DFT results

Crystal	Symmetry	System	Theory	Remark	Result	lab value
BaCaInSbO6	P2_1, No. 4	-	HSE06 hybrid DFT	-	theoretical bandgap energy 3.4 eV	-
Ca2W3O8	Cm, No. 8	-	r2SCAN+U	-	average volume per atom 13 Å³ per atom	-
Mg2ZnN2	I4/mmm, No. 139	gap: HSE06, wavelength: 193, period: 100, width: 30, height: 150	r2SCAN with the gap of HSE06, with independent particles	-	optical constant n of the film at a wavelength of 193 nm 2.30; film k at 193 nm 1.03	-
RhPdAl2	Fm-3m, No. 225	(111) facet	DFT (PBEsol)	-	workfunction 4.6 eV	-
ZnBe3Se4	P-4m2, No. 115	carriers: holes	PBEsol, with HSE06's band energies	-	ρ_acoustic/ρ_total for holes, to the nearest 5% 5 %; HSE06 valence-band density-of-states mass 0.52 m_0	-
CdZn5Se3S3	Pmc21	-	HSE06 hybrid DFT	-	theoretical bandgap energy 2.5 eV	-
Ta4CoSi	Cmmm, No. 65	-	r2SCAN meta-GGA	-	r2SCAN square-wire resistivity ρ (w = 8 nm, T = 300 K) 134.6 uOhm cm	-
SrHfTi2O7	I-4m2, No. 119	gap: G0W0	derived from HSE06, and from the Bethe-Salpeter equation (on r2SCAN's bands, from G0W0's gap), with any spin-orbit correction	-	optical gap (first bright exciton, SOC-corrected) 3.79 eV	-
TlCuHfS3	Pnma, No. 62	(001) facet	r2SCAN meta-GGA	-	γ_surf 0.3 J/m²	-
In7Si2O8	Fm-3m, No. 225	(210) facet	DFT (PBEsol)	perhaps lowered by a distortion	γ_surf 0.2 J/m²	-
rock-salt MgS	Fm-3m	-	HSE06 hybrid DFT	-	theoretical bandgap energy 3.8 eV	-
AsOCl	P2_12_12_1, No. 19	-	r2SCAN+D4	-	formation energy from the elements -1.1 eV/atom	-
calcite LuBO3	R-3c	-	r2SCAN, quasi-harmonic to first order	-	r2SCAN-calculated average linear thermal expansivity at T = 300 K 3.5 ×10⁻⁶ K⁻¹; r²SCAN mean coefficient of linear thermal expansion (CLTE) between 300 and 1000 K 4.6 ×10⁻⁶ K⁻¹; Grüneisen γ (300 K, r²SCAN) 0.67; r2SCAN thermal pressure coefficient at 300 K 1.59 MPa/K; α_a (300 K, r2SCAN) -0.7 ×10⁻⁶ K⁻¹; α_b (300 K, r2SCAN) -0.7 ×10⁻⁶ K⁻¹	linear thermal expansion coefficient 11.69 10⁻⁶/K (along c, 293 K, high-temperature powder XRD), linear thermal expansion coefficient -0.33 10⁻⁶/K (in the basal plane, 293 K, high-temperature powder XRD)
LuGaO3	P63cm	-	Boltzmann equation in r2SCAN	-	fractional contribution of intermode tunnelling to κ_ph at T = 300 K from the phonon Boltzmann equation in r2SCAN 4.06 %; max/min LTC anisotropy at 300 K (DFT-r2SCAN + BTE) 1.21; smallest eigenvalue of the κ_L tensor at 300 K (r2SCAN-BTE) 14.30 W/m-K; mean relative phonon linewidth at 300 K (BTE, r2SCAN) 1.86 %; κ_l,avg (300 K, phonon BTE, r2SCAN) 15.30 W/m-K; direction-averaged κ_L (r2SCAN, 300 K, 20 nm grains) 3.8 W/m-K	-
Mo3N2	P6_3/mmc, No. 194	-	vdW-DF-cx	-	net magnetic moment μ 0.0 Bohr magnetons per atom	-
CsCuO2	Cmcm, No. 63	temperature: 600, bands: hse06, carriers: holes, doping: 19	AMSET without the carriers' screening of phonons (r2SCAN's bands fitted to HSE06's, with spin-orbit coupling)	-	p-type Seebeck coefficient S (10¹⁹ cm⁻³, 600 K, AMSET) 582 μV K⁻¹; (S²σ)_max for hole doping (AMSET, T = 600 K) 2.0 μW/(cm K²); (S²σ)_max for hole doping along the highest-PF axis (AMSET, T = 600 K) 5.1 μW/(cm K²); best-to-worst-axis S²σ ratio at 600 K from AMSET, at the hole concentration that maximises the best-axis S²σ 12.4; figure of merit zT at 600 K and optimal hole doping, using an assumed value of κ_l 0.11	-